DFT results

compound & space group & system & theory & remark & result & experiment \\
\hline
hexagonal Pt$_6$GeSi$_2$ & P$\bar{6}$ & ε$_{biax}$ = +3% in the (0001) plane, all other strains zero & DFT (r2SCAN) & - & DOS within ~0.2 eV of E$_F$ 0.199 states/eV per atom; ΔE vs. the undeformed cell 36.66 meV atom⁻¹; average in-plane stress (tensile positive) 11.66 GPa & - \\
NbPt3 & Pm-3m & - & DFT (r2SCAN) & - & volume per atom 16 Å3/atom & NbPt3 (P21/m): volume 15.35 Å³/atom (diffraction) \\
RuMoN2 & P3m1 & - & SevenNet-l3i5 (machine-learned potential) & without LO-TO splitting & highest phonon wavenumber at q = 0 (without LO–TO splitting) 618 cm⁻¹ & - \\
trigonal CrTiZrN$_3$ & P3m1 & - & MACE-MPA-0 (machine-learned potential) & - & stiffness matrix element C44 130.2 GPa; Voigt-Reuss-Hill Poisson ratio ν$_{VRH}$ 0.294; longitudinal acoustic velocity (polycrystalline average) 7.819 km/s; polycrystalline transverse sound velocity 4.226 km/s; elastic-constant Debye temperature T$_D$ 652.8 K & - \\
ScAlO3 & R3c & - & DFT-LDA & - & computed minimum direct band gap 4.852 eV & - \\
orthorhombic NbW$_2$Al$_6$ & C222 & - & DFT (r2SCAN) & - & volume per atom 16 Å3/atom & - \\
PbZrO2Se & P4/mmm & at 2.5 GPa & optB88-vdW & - & m$_h$* (harmonic average over directions) 0.168 m₀ & - \\
monoclinic Pb$_2$GeSi$_5$ & Cm & -3% [010] uniaxial strain & r²SCAN+rVV10 & - & computed E$_g$ 0.0 eV & - \\
trigonal GaGe$_2$SbTe$_5$ & P3m1 & +0.75% (0001) biaxial strain & rVV10 & - & ΔE vs. the undeformed cell 0.570 meV atom⁻¹; average in-plane stress (tensile positive) 0.468 GPa & - \\
orthorhombic Ba$_3$ZrTi$_2$O$_9$ & Cmm2 & - & DFT (r2SCAN) & doubtful & m$_h$* (harmonic average over directions) 1.275 m₀ & - \\
InSbSeTe$_2$ & - & 2D sheet, at the lattice parameters of BiSbSeTe$_2$ & DFT (PBE) & - & average nearest-neighbor distance 2.824 Å; separation of the outermost nuclei along the surface normal 7.524 Å; average nearest-neighbor distance at the 6-coordinate In site 3.105 Å & - \\
monoclinic AlGaAs$_2$ & Cm & - & MACE-MPA-0 (machine-learned potential) & - & enthalpy of formation -0.4 eV/atom & - \\